First-principles data

compound	symmetry	case	method	remark	result	observed
WTe2	-	two-dimensional (2D) nanosheet	PBEsol	-	electron affinity 3.6 eV	-
Co2PBr	No. 187	-	PBE	-	lattice constant a 3.259 Å; lattice constant c 6.308 Å	-
hexagonal Li3P	P63/mmc	Se substituting for P, 1 in 6	PBE	doubtful: the moment doesn't fit the electron count, so bands are partly filled on this k-mesh	net spin moment of the cell 0.852 μB; largest spin moment on one atom 0.006 μB	-
Al4SbAs3	No. 215	-	PBE	doubtful	mean electronic relative permittivity 10.56	-
rock-salt SnSe	No. 225	(001) facet, d_slab = 9.0 Å	HSE06	-	calculated band gap 0.6 eV	bulk SnSe (orthorhombic (GeS-type, Pnma)): band gap = 0.89 eV (single crystal, 300 K, optical absorption)
CuAlHfTiO6	No. 146	-	BLYP	-	volume 11 Å³/atom	-
TiV2NbSi4	No. 25	-	AM05	-	density of states within about 0.4 eV of the Fermi level 0.628 states/eV per atom	-
Ge2Sb2S5	No. 164	two-dimensional (2D) nanosheet, 2-layer stack	LDA	-	ionization energy 5.3 eV	-
MgZnO2	No. 160	(11-20) facet, d_slab = 6.5 Å	PBEsol	-	electron affinity 3.3 eV	-
CoPd3Ge2Si2	Pm	-	LAK	doubtful: it includes the strain energy of another functional's geometry	formation energy -0.2 eV/atom	-
Sn5PbC2Ge4	No. 5	-	PBEsol	-	density of states within about 0.4 eV of the Fermi level 0.207 states/eV per atom; energy of mixing from Sn3CGe2 and Pb3CGe2 in the I-4m2 structure 2.957 meV/atom	-
ZnSiO3	No. 12	N substituting for O (next to 2 Si and 1 Zn), 1 in every 18 substituted	PBEsol	doubtful: it includes the strain energy of another functional's geometry	substitution energy 4.3 eV	-